Crystal & Space group & Case & observed & Theory & Remark & Result \\
\hline
BaSn3S4 & P21/m & - & - & r²SCAN+rVV10 & - & net magnetic moment μ 0.0 μB per atom \\
PbHg2O4 & C2/m & - & - & DFT-HSE06 & - & calculated energy band gap 0.9 eV \\
TaNb$_5$ & Cmmm & - & - & DFT-r2SCAN & - & exothermicity of the H$_2$ uptake reaction 1.22 eV per molecule; gravimetric H$_2$ uptake in the first step 0.53 % \\
cubic PbZrO3 & Pm-3m & - & - & DFT-HSE06 & - & calculated energy band gap 3.5 eV \\
Pt$_4$Si(111) & P4/nmm & - & - & DFT-r2SCAN & - & work function Φ 5.2 eV \\
Fe$_2$Pt & I4/mmm & - & - & DFT-r2SCAN & - & net magnetic moment μ 0.0 μB per atom \\
beta-Si3N4 & P63/m & - & - & DFT-r2SCAN & - & net magnetic moment μ 0.0 μB per atom \\
TiAsTe & Immm & - & volume = 20.00 Å³/atom (153 K, diffraction) & revTPSS & - & cell volume per atom 20 A^3/atom \\
InSbTe$_3$(11-20) & R3m & - & - & r²SCAN+rVV10 & - & specific surface energy 0.4 J m-2 \\
K$_2$LiBO$_3$ & C2 & - & - & diffusion Monte Carlo on cohesion (with LDA's fixed nodes) & - & E$_{coh}$ (DMC) 4.81 eV/atom \\
Cu$_2$Al$_6$O$_5$(BO$_3$)$_4$ & Cm & - & - & DFT-r2SCAN & - & largest atom-resolved magnetic moment 0.69 μ_B; saturation magnetization 0.00 T; energy of the lowest non-ferromagnetic order relative to the ferromagnetic state -3 meV per magnetic atom \\
HgGa$_4$As$_4$Se & R3m & - & - & TASK & - & calculated energy difference ΔE$_g$ between the smallest direct and fundamental band gaps in TASK 0.00 eV \\
MgPt$_3$O$_6$ & Cmmm & - & - & DFT-r2SCAN & - & ΔH$_f$ -1.1 eV/atom \\
Mg2Mn3O7 & P-1 & - & - & DFT-r2SCAN & - & largest atom-resolved magnetic moment 3.13 μ_B; saturation magnetization 0.00 T; energy of the lowest non-ferromagnetic order relative to the ferromagnetic state -43 meV per magnetic atom \\
LiCaAs & Pnma & - & - & DFT-HSE06 & - & calculated smallest direct band-gap energy E$_g$,dir 1.84 eV \\
Sr$_5$Cr$_3$F$_{19}$(100) & P1 & - & - & DFT-r2SCAN & may be polar & specific surface energy 0.7 J m-2 \\
La$_3$CuSiS$_7$ & P6$_3$ & - & - & DFT-HSE06 & - & ΔH$_f$ -1.8 eV/atom \\
ZnBeGe$_2$N$_4$ & Pmn2$_1$ & - & - & DFT-r2SCAN & - & ΔH$_f$ -0.5 eV/atom \\
Hg2BeTe3 & Cmc21 & (110) surface & - & DFT-r2SCAN & - & specific surface energy 0.2 J m-2 \\
Ti8AlC4 & P63/mmc & - & - & DFT-r2SCAN & - & shear modulus of elasticity 81 GPa; Young modulus 206 GPa \\
Rb$_2$Cu$_9$CdV$_6$O$_{26}$ & Pm & - & - & r²SCAN+U & - & D$_{calc}$ 4.79 g cm⁻³; energy relative to competing phases 11 meV atom⁻¹ \\
hexagonal GeSb$_4$Te$_7$ & - & - & - & DFT-HSE06 & - & calculated smallest direct band-gap energy E$_g$,dir 0.54 eV \\
Ta$_4$AlC$_3$ MAX phase & - & - & shear modulus = 132 GPa (β, 413 MAX phase), Young's modulus = 324 GPa (β, 413 MAX phase) & DFT-r2SCAN & - & shear modulus of elasticity 159 GPa; Young modulus 393 GPa \\
Cd$_2$MnTe$_3$(116) & I-4m2 & - & - & DFT-r2SCAN & - & specific surface energy 0.3 J m-2 \\